DFT results

Q: What does HSE06@PBE give for beta-cristobalite-type GeO2 (space group I-42d)?
A: The calculated Eg is 5.6 eV.
Experimentally, GeO2 (amorphous) has an optical gap of 5.63 eV.

Task: estimate the GW (G0W0 from PBE) result for cubic GaP (ε_biax = -2.25% in the (001) plane).
Answer: calculated Eg 1.8 eV
Experiment gives unstrained GaP (F-43m) a band gap of 2.26 eV (300 K).